Computed values

Task: estimate the PBEsol result for a 2D sheet of ordered Hf0.5Zr0.5S2 (uniaxial Δa/a0 = +1.6%, with a the shortest lattice vector).
Answer: lattice constant a 3.671 Å, unit-cell edge length b 6.235 Å, ⟨dNN⟩ 2.531 Å, thickness t measured between outermost atomic centres 2.877 Å, min. Hf–1NN distance 2.521 Å and longest center-to-vertex distance in the Hf coordination polyhedron 2.539 Å

Task: estimate the PBE result for AuInS3 (space group C2/c, monoclinic) (+2.4% biaxial strain parallel to (100)).
Answer: effective mass of electrons 0.73 mₑ

Q: What does PET-MAD-S 1.6 (machine-learned potential) give for Ba2O6SnTi (space group P4mm, tetragonal) (-0.5% biaxial strain parallel to (001))?
A: The volume is 13.5 Å^3/atom.

Q: What does HSE06@PBE give for ordered GeS0.5Se0.5 (space group Pmn2_1, orthorhombic)?
A: The computed VBM–CBM gap is 1.31 eV.
In experiments on GeS0.5Se0.5 (alloy, Pnma), the band gap is 1.28 eV (optical absorption).

Task: estimate the PBE result for HfSiC2 (space group P3m1).
Answer: computed minimum direct band gap 1.342 eV

Task: estimate the PBEsol result for In3S4Sb (space group I-42m, tetragonal).
Answer: volume 29.2 Å^3/atom

Q: What does PBEsol give for anatase-type O2Zr (uniaxial strain ε = +3% along [001])?
A: The computed minimum direct band gap is 4.222 eV.
Measurements on unstrained O2Zr (monoclinic, P21/c) find a smallest direct gap of 5.3 eV (electron energy loss spectroscopy).

Task: estimate the PBEsol result for murashkoite (FeP) (remark: doubtful).
Answer: density of states within about 0.2 eV of the Fermi energy 0.258 states/eV per atom